First-principles data

TiO₂ (C2/m, no. 12), using the HfO₂ cell parameters / HSE06 hybrid DFT / lowest optical phonon at the zone centre (negative if imaginary) -310.6 cm⁻¹
CsInBr2 (R-3m), +1.5% biaxial strain in the (0001) plane / HSE06 hybrid DFT / calculated smallest direct gap 3.752 eV / energy relative to the unstrained cell 0.882 meV/atom / mean in-plane stress, positive in tension 0.218 GPa
ordered Zr₀.₅Hf₀.₅SeTe (P2/m, no. 10) / vdW-DF3-opt2 / formation energy -1.1 eV per atom
Ti₂Mo₂CN (Imm2, no. 44) / MACE-MPA-0 (machine-learned potential) (remark: without LO-TO splitting) / highest zone-center phonon frequency 620 cm⁻¹
Zr₃Pd₄As₄ (I4̄2m, no. 121), using the Zr₃Pd₄Sb₄ cell parameters / DFT (PBEsol) / lowest optical phonon at the zone centre (negative if imaginary) 84.23 cm⁻¹
B19 VPt, -1.6% uniaxial strain parallel to [010] / PBEsol+DMFT / largest lasting moment of a d shell in the paramagnet 0.473 μB / largest instantaneous moment of a d shell 1.959 μB / mass enhancement of the quasiparticles 1.470
Ca6S5Se (C2/m), at 6 GPa / r2SCAN meta-GGA / static dielectric constant 10
Zn2SnTeSe3 (Cm) / r2SCAN meta-GGA / formation energy -0.6 eV per atom
ordered Al₀.₂₅Ga₀.₇₅P₀.₅Sb₀.₅ (C2, no. 5), -2% (100) biaxial strain / DFT (PBEsol) / volume 24 Å³ per atom
In₂AlBSb₄ (Amm2, no. 38) / SCAN (remark: doubtful: it includes the strain energy of another functional's geometry) / formation energy 0.1 eV per atom
ilmenite CoTiO₃ / SCAN+rVV10 / largest spin moment on one atom 2.662 μB [experiment: ordered moment 3.08 μB (for Co, at 1.5 K, by neutron diffraction, on a powder)]
ZrTiSi (I4/mmm) / r2SCAN meta-GGA / calculated band gap 0.0 eV